Simulation summary

Mn2ReO6 (space group P-31m, No. 162)
functional: DFT (r2SCAN)
largest atomic moment: 3.14 μB
magnetisation: 0.00 T
size of the spin polarisation at Fermi level: 0.0 %
lead of parallel spins over the best other order: -147.1 meV per magnetic atom

Ni4BeB (space group P4/nbm, No. 125)
functional: DFT (r2SCAN)
density: 7.96 g/cm³
energy above competing phases: 33 meV/atom
cohesive energy: 5.05 eV/atom
states at Fermi level: 0.59 per eV per atom

HgIn2Se4 (space group I-4)
functional: hybrid DFT (HSE06)
band gap by HSE06: 1.45 eV
observed: band gap = 1.58 eV (experimental column of Table 2)

FeGaRh2O6 (space group P-6m2, No. 187)
functional: the learned potential PET-OMATPES, at its own relaxed structure and not DFT's
volume, as a learned potential alone relaxes it: 10.68 Å³ per atom
formation energy, as a learned potential alone relaxes it: -1.322 eV per atom
energy above rivals, as a learned potential alone relaxes it: 9 meV per atom

Fe3Sn (space group Pm-3m, No. 221)
functional: DFT-PBE
volume: 13.8 Å³/atom
observed: Fe3Sn (P63/mmc): volume = 13.98 Å³/atom (diffraction)

Cs2Ba3SnCl4 (space group Immm, No. 71)
functional: HSEsol
formation energy: -1.85 eV/atom

Sr2CuIrO6 (space group I4/m)
functional: DFT (r2SCAN)
density: 7.14 g/cm³

KBiClF7 (space group C2/m, No. 12)
functional: DFT (r2SCAN)
density: 3.73 g/cm³
energy above competing phases: 25 meV/atom
cohesive energy: 3.04 eV/atom

MgIn3 (space group I4/mmm)
functional: DFT-PBE
bulk modulus: 37 GPa

Ta2Si4C7 (space group P-3m1)
functional: DFT-PBE
magnetic moment: 0.00 μB/atom

Bi4Th3O8S4 (space group I4/mmm, No. 139)
functional: r²SCAN+rVV10
holes' distance to the next band at their edge: 0.12 eV
holes' least distance to the next band, among the states near their edge: 0.00 eV

CsNbI3 (space group P-6m2)
functional: r²SCANh
band gap by r2SCANh: 2.20 eV
excess of the least direct gap over the band gap by r2SCANh: 0.22 eV